DFT-r2SCAN gives Pt7Ta (space group P-6m2) a density of 20.71 g cm⁻³, an E_hull (compound itself excluded from the hull) of 131 meV/atom, a cohesive energy of the solid of 6.31 eV/atom and a density of states at the Fermi level of 0.98 per eV per atom.
rev-vdW-DF2 predicts that BiO5Tc (space group P-1) has a formation energy per atom of -1.45 eV/atom.
the study of doping limits (r²SCAN, against HSE06's band edges) gives Cu2Se3Si (space group Cc) a CBM energy minus n-type Fermi-level pinning energy of 0.71 eV and an EF − EV at the p-type doping limit of -0.57 eV.
DFT-HSE06 gives Ba15Sc16Ir4O45 (space group P1) a computed energy band gap of 3.19 eV.
r²SCAN+rVV10 gives Y2Pd2O7 (space group Fd-3m) a computed energy band gap of 1.35 eV.
r²SCANh gives HfO40Ta7V7W (space group Cm) a net magnetic moment μ of 0.00 Bohr magnetons per atom.
DFT-r2SCAN gives CaMgO6Pb2 (space group R3) a cell volume per atom of 13.2 A^3/atom.
DFT-r2SCAN gives the (112) facet of DyNa2O6Tc (space group P21/c) (remark: perhaps lowered by a distortion) a surface formation energy of 0.85 J/m^2.
DFT-r2SCAN gives HgSn6As2 (space group Fd-3m) a G-modulus of 21 GPa and an elastic modulus of 53 GPa.
DFT-HSE06 predicts that BiO6Sr2V (space group Cmc21) has a computed Eg^dir of 4.19 eV and a computed SOC-corrected band gap of 3.91 eV.
DFT-r2SCAN gives AlCaGd2NaO8Ti (space group P-421m) (remark: the magnetic order is undecided) a largest atomic magnetic moment of 6.85 Bohr magnetons, a μ0M of 0.00 T and an energetic preference for ferromagnetism over the lowest-lying alternative ordering of -2.5 meV per magnetic atom.
DFT-r2SCAN gives Al3BBeMgO8 (space group Pmn21) a G-modulus of 138 GPa and an elastic modulus of 337 GPa.
DFT-r2SCAN predicts that the (221) facet of Ni3Si (space group Pm-3m) (spin polarization neglected) has a work function φ of 4.72 eV.
r²SCAN+rVV10 gives Hg2Mg2Se3Te (space group C2) a G-modulus of 14 GPa and an elastic modulus of 39 GPa.
r²SCAN+rVV10 gives BeNb2Rb4Te8 (space group P-1) a B0 of 14 GPa.
DFT-r2SCAN gives CaCrO4 (space group I41/amd) a B0 of 80 GPa. In the lab, CaCrO4 (I41/amd) shows a bulk modulus of 103.7 GPa (powder, energy-dispersive X-ray diffraction in a diamond anvil cell).